Simulation summary

MgW [Cmmm], -1% biaxial strain in the (010) plane by DFT-PBEsol => a-axis lattice constant 3.321 Å, cell length b 4.245 Å, unit-cell edge length c 4.651 Å, theoretical density 10.54 g cm⁻³, average distance from each atom to its closest neighbor 2.695 Å, smallest first-neighbour distance of magnesium 2.695 Å
HfVS₄, two-dimensional crystal by DFT-PBEsol => magnetization M 0.17 μB per atom
α-Sn [Fd-3m] by DFT-r2SCAN => volume 35.4 Å3/atom; vs measured: volume = 34.19 Å³/atom (diffraction)
HgP₄ [P2₁/c, No. 14] by AM05 => calculated minimum vertical band gap 0.692 eV